PBE+D3 predicts that In5GaSb6 in #6 (+2.4% uniaxial strain parallel to [010]) (remark: doubtful: the gap is so narrow that the bands may be crossed or inverted) has a computed band gap of 0.05 eV.
HSE predicts that Ba2Ag2CS in #187 has a computed band gap of 0.00 eV.
HSE06@PBE gives GeSi2O6 in #21 ((001)-plane biaxial strain: -1.5%, cell clamped out of plane) a computed band gap of 6.69 eV.
LDA gives Sc2InN3 in I4/mmm a computed band gap of 0.44 eV.
LAK predicts that NiCuIn in #156 has a computed band gap of 0.00 eV.
HSE06@PBE gives ordered W0.5Mo0.5O3 in #4 (+3% uniaxial strain parallel to [100]) a computed band gap of 2.81 eV.
GW (G0W0 from PBE) gives La2Se2HI in #25 (+2% isotropic strain within the (100) plane) a computed band gap of 0.88 eV.
LDA gives Pd2NiSi6 in #71 a computed band gap of 0.00 eV.
r²SCAN predicts that ordered Ba0.5Ca0.5CuSe2 in #123 (in the SrCaCu2Se4 lattice) has a computed band gap of 0.00 eV.
PBE0@PBE predicts that La2YLuO6 in Pm (-3% uniaxial strain along [001]) has a computed band gap of 6.64 eV.
r²SCAN gives Ta2Si4C5 in #166 (pressurized to 1.5 GPa) a computed band gap of 0.00 eV.
GGA-PBEsol gives cubic lead hafnium oxide (pressurized to 4 GPa) a computed band gap of 2.38 eV. When PbHfO3 (perovskite, Pbam) at ambient pressure is measured, the band gap is 3.4 eV (optical measurement).
PBE0 gives Na2FeO3 in #36 (+1% isotropic strain within the (001) plane) (remark: doubtful: the step to a band edge, which was taken from another method's bands, may not hold here) a computed band gap of 2.83 eV.
PBE0 predicts that ScInO3 in #161 (-1.5% isotropic strain within the (0001) plane) has a computed band gap of 5.03 eV.
GGA-PBEsol gives Hf4AgZnAl6 in C2/m a computed band gap of 0.00 eV.
LAK predicts that Au5Sn in R32 (+1.5% biaxial strain in the (0001) plane) has a computed band gap of 0.00 eV. When unstrained Au5Sn (R32) is measured, the band gap is 0 eV (a metal, no gap).
PBE+D3+SOC predicts that zinc-blende GaP in F-43m has a computed band gap of 1.60 eV. In experiments on it, the band gap is 2.24 eV (sphalerite, 298 K).
r²SCAN predicts that ordered Ta0.5Nb0.5P in #44 (Imm2 chemical order, 33% hetero-pairs) has a computed band gap of 0.00 eV.
r²SCAN predicts that Ga3AlPAs3 in Cm (+0.8% biaxial strain in the (010) plane) has a computed band gap of 1.30 eV.
GGA-PBEsol predicts that K6NBr3 in #225 has a computed band gap of 0.00 eV.
GGA-PBE predicts that TaNbN in #156 (+1% uniaxial strain parallel to [0001]) has a computed band gap of 0.00 eV.
HSEsol gives CuPbF6 in #2 a computed band gap of 1.71 eV.
rSCAN gives K2YCuI6 in #225 a computed band gap of 2.28 eV.
HSE06@PBE predicts that a two-dimensional structure of YCl3 (yttrium trichloride) (-0.75% equibiaxial in-plane strain) has a computed band gap of 6.70 eV.
LAK predicts that NaSrTa2O6 in Cmmm (-2% biaxial strain in the (001) plane) has a computed band gap of 0.00 eV.
vdW-DF-cx predicts that InSb3Se2Te4 in Cm has a computed band gap of 0.00 eV.
GFN1-xTB (tight binding) predicts that Si2CGe in Pm (+2.4% uniaxial strain along [001]) has a computed band gap of 0.00 eV.
HSE predicts that ordered Si0.25Ge0.75 in #115 has a computed band gap of 0.94 eV.
r²SCAN gives ordered Cd0.875Zn0.125Se in #156 (strained +1.2% in shear between [11-20] and [0001]) a computed band gap of 1.09 eV.
GW (G0W0 from PBE) gives parascandolaite (potassium trifluoromagnesate) (+0.5% isotropic strain within the (110) plane) a computed band gap of 11.03 eV.
GGA-PBEsol predicts that 4H-ZnS in P63mc has a computed band gap of 2.04 eV. In the lab, it shows a band gap of 3.85 eV (4H).
GGA-PBE predicts that ordered In0.25Ga0.25Al0.5Sb in #8 has a computed band gap of 0.19 eV.